1. monoclinic Mg₂Cd₄Zn₄TeS₉ (Cm), close dopant pair: r²SCAN shortest Te···Te pair distance d_min 4.034 angstrom
2. monoclinic NaLi₂Rh₃O₆ (C2/m): PBE volume per atom 10.2 Å3/atom
3. molysite (FeCl3) (R-3), sheet, 1 layer: optB88-vdW (remark: not the ground state) conduction band minimum below the vacuum level 7.00 eV
4. tetragonal cadmium thiochromite (CdCr₂S₄) (I4₁/amd), Cu_Cd defect, site fraction 1/4: PET-OMat-S (machine-learned potential) substitutional energy 0.70 eV
5. trigonal HfZr₂N₃ (P3̄m1): r²SCAN cell parameter a 3.223 angstrom, c-axis length 7.927 angstrom
6. monoclinic Bi₃SbS₂Te₄ (Cm): HSE06+D3(BJ) computed band-gap energy 0.71 eV
7. trigonal InGa₃Se₂S₂ (P3m1): LDA formation energy per atom -0.61 eV per atom
8. (0001)-oriented ilmenite-type LN surface (R3̄), d_slab = 18.5 Å: vdW-DF IP 6.76 eV
9. tetragonal LSAO (SrLaAlO₄) (I4mm), Pb_Al defect, site fraction 1/5: PBEsol total magnetic moment per cell 1 Bohr magnetons, maximum atom-resolved spin moment 0.172 Bohr magnetons
10. (112̄0)-oriented rhombohedral InGaPSb surface (R3m), d_slab = 8.5 Å: PBEsol surface energy γ 0.58 J/m2
11. CaCu5 (P6/mmm): LDA volume per atom 13.8 Å3/atom
12. rhombohedral PdAu (R3̄m): PBEsol cell parameter a 2.822 angstrom, c-axis length 13.69 angstrom
13. monoclinic MoReS₂Te₂ (Cm), atomically thin sheet, number of layers: 2: PBE+D3(BJ) density of states N(E) averaged over approximately E_F ± 0.2 eV 0.429 states/eV per atom
14. TiCrN2 (P4/mmm): PBE computed band-gap energy 0.00 eV
15. tetragonal thorium oxide sulfide (ThOS) (P4/nmm), (100) slab, d_slab = 9.8 Å: HSE06 computed smallest direct gap 2.919 eV; vs experimental value: bulk ThOS (P4/nmm): band gap = 2.22 eV (single crystal, single-crystal optical absorption)
16. alpha-vanadia: HSE06 computed largest eigenvalue gap in the neighborhood of the Fermi level 3.228 eV, computed HOMO-LUMO energy gap ΔE_HL 3.228 eV; vs experimental value: optical gap = 2.3 eV (orthorhombic layered (Pmmn), single crystal, 300 K, transmission EELS)
17. trigonal Si₂CGe (P3m1): PBEsol density of states N(E) averaged over approximately E_F ± 0.4 eV 0.179 states/eV per atom
18. CdMgTe2 (P3m1), (11-20) surface, 7.0 Å film: HSE06@PBE computed band-gap energy 2.79 eV
19. HfMoSi (Pnma), (010) surface, 3.5 Å film: PBE WF 3.98 eV
20. orthorhombic indium(II) sulfide (InS) (Pnnm): PBE volume per atom 26.1 Å3/atom; vs experimental value: volume = 23.29 Å³/atom (diffraction)
21. orthorhombic ScTiN₂ (Pmmn), In_Ti defect, site fraction 1/8: TPSS density of states N(E) averaged over approximately E_F ± 0.4 eV 0.274 states/eV per atom
22. zinc-blende BP (F-43m): r2SCAN+rVV10 formation energy per atom -0.50 eV per atom; vs experimental value: formation enthalpy = -27.6 kcal/mol (cubic, 298 K)
23. orthorhombic tantalum(V) oxide (Ta₂O₅) (Pmmn), (010) slab, d_slab = 19.5 Å: PBE IP 5.32 eV
24. monoclinic aluminium tantalate (AlTaO₄) (C2/m), (001) slab, d_slab = 6.1 Å: PBEsol surface energy γ 0.88 J/m2
25. rhombohedral In₂ScGaO₆ (R3), Gaᵢ (q = 0) defect, 40-atom simulation cell: PBE computed largest eigenvalue gap in the neighborhood of the Fermi level 1.575 eV, computed HOMO-LUMO energy gap ΔE_HL 0.000 eV
26. (001)-oriented B20 cobalt monosilicide surface (P2₁3), d_slab = 17.7 Å: rVV10 (remark: doubtful: it includes the strain energy of another functional's geometry) surface energy γ 2.06 J/m2
27. orthorhombic HfZr₂TiN₂ (Amm2), Vac_Hf (q = 0) defect, 24-atom simulation cell: PBE average outward relaxation of the first-neighbor shell around the defect 0.084 angstrom, largest displacement of a host atom 0.161 angstrom
28. (010)-oriented monoclinic Ga₃AlP₂As₂ surface (Cm), d_slab = 6.0 Å: HSE06@PBE IP 5.68 eV
29. PdNiSi2 (P21/m), (001) surface, 5.8 Å film: PBEsol WF 4.62 eV
30. Na7LiSe4 (P-43m): MACE-MPA-0 (machine-learned potential) formation energy per atom -1.09 eV per atom
31. (111)-oriented L12-ordered Fe₃Pt surface, d_slab = 4.2 Å: PBEsol (remark: doubtful) spin polarization near E_F -63.61 %
32. zinc-blende CdSe (F-43m), (110) surface, 11.0 Å film: MS2 conduction band minimum below the vacuum level 4.30 eV; vs experimental value: CdSe (P63mc): electron affinity = 4.95 eV (approximate value)